Computed values

crystal	space group	case	theory	remark	result	expt.
BaMnS2O8	P321	neutral O interstitial, 36-atom cell, from the pure elements	r2SCAN	-	defect formation enthalpy ΔH_f 2.16 eV	-
YAuO	No. 129	(100)-oriented surface, d_slab = 3.8 Å	SG4	doubtful: it includes the strain energy of another functional's geometry	specific surface energy 0.95 J/m2	-
scandium oxide bromide	-	two-dimensional (2D) nanosheet	BLYP	-	ionisation energy 7.02 eV	-
ordered Sn0.125Si0.875C	No. 5	-	DD-PBE0	-	calculated max. energy gap near E_F 2.387 eV; calculated highest occupied to lowest unoccupied eigenvalue gap 2.387 eV	-
alpha-ThSi2-type LaGe2	I41/amd	Si substituting for Ge, 1 in 20	r2SCAN+SOC	-	mean density of states in a window of roughly ±0.4 eV centred on E_F 0.433 states/eV per atom	-
KMgSbCl6	No. 149	-	HSE06	-	cell length a 6.748 angstrom; unit cell dimension c 6.945 angstrom; density 2.413 g cm⁻³; average distance from each atom to its closest neighbor 2.612 angstrom; average distance from Cl to its 2 nearest neighbors 2.591 angstrom	-
Hf2ZrRhAu2Al3	No. 38	(010)-oriented surface, d_slab = 5.8 Å	HSE06	-	calculated band gap E_g 0.00 eV	-
vanadium(IV) selenide	No. 187	two-dimensional (2D) nanosheet, N = 4 layers	optB88-vdW	doubtful	work function Φ 5.57 eV	VSe2 (P-3m1): work function 5 eV (film, 1 layer, 300 K, synchrotron photoemission)